Computed values

At the r²SCAN level, NdPO4 (space group P6222) shows an average volume per atom of 15.5 Å3/atom. Experiment gives NdPO4 (P21/c) a volume of 12.14 Å³/atom (diffraction).

At the r²SCAN level, Ti₄In₃ (space group P6₃/m) shows a largest local moment of 1.04 μB, a volume magnetization μ_0M of 0.00 T and an absolute DOS spin polarization at E_F of 0.00 %.

According to r²SCAN, YNiSn (space group Pnma) has a formation energy of -0.71 eV/atom.

According to r²SCAN, LiCu₂SbS₄ (space group I4̄2m) has a density ρ of 3.97 g/cm^3, an energy relative to competing phases of 14 meV atom⁻¹ and a crystal binding energy relative to isolated atoms of 3.50 eV/atom.

At the derived from HSE06, and from the study of self-trapping (r2SCAN, with the carrier's self-interaction removed), with any spin-orbit correction level, SrAs2O6 (space group P-31m) shows a theoretical self-trapped electron level above the VBM (any SOC correction included in the gap) of 3.52 eV.

At the GGA-PBEsol level, the (100) surface plane of Y₃Ag₃Ga₈ (space group Immm) shows a workfunction of 4.29 eV.

At the r2SCANh level, Bi3GaO6 (space group Cm) (no spin) shows a theoretical direct gap E_g^dir of 3.57 eV and a density ρ of 8.45 g/cm^3.

According to r2SCANh, Bi₁₅GaO₂₄ (space group P1) has an average volume per atom of 18.1 Å3/atom.

At the G0W0 with spin-orbit coupling level, delafossite AgScO2 (space group R-3m) shows a theoretical band gap of 3.69 eV. In experiments on AgScO2 (R-3m), the optical gap is 3.8 eV (powder, diffuse reflectance).

According to r2SCAN+rVV10, Cd₄TeSeS₂ (space group I4̄2m) has a shear modulus G of 15 GPa and a Young's modulus E of 40 GPa.

According to G0W0 from r2SCAN, ZnFeRhO₄ (space group Imma) (start: r²SCAN) has a G₀W₀(r²SCAN) bandgap of 1.93 eV, a G0W0/r2SCAN lowest spin-allowed direct bandgap of 1.94 eV, an energy separation between spin-up and spin-down conduction band edges from one-shot GW on r2SCAN of 0.00 eV and a valence band edge spin splitting (G0W0 on r2SCAN) of 0.00 eV.

At the r²SCAN level, NdCo₁₂B₆ (space group R3̄m) (remark: 4f moments left out) shows a largest local moment of 1.35 μB, a volume magnetization μ_0M of 0.60 T, an absolute DOS spin polarization at E_F of 28 % and an energy change from FM to the most stable non-FM ordering of 8 meV per magnetic atom. In experiments on it, the saturation moment per atom is 0.404 μB (5 K, at 5 T).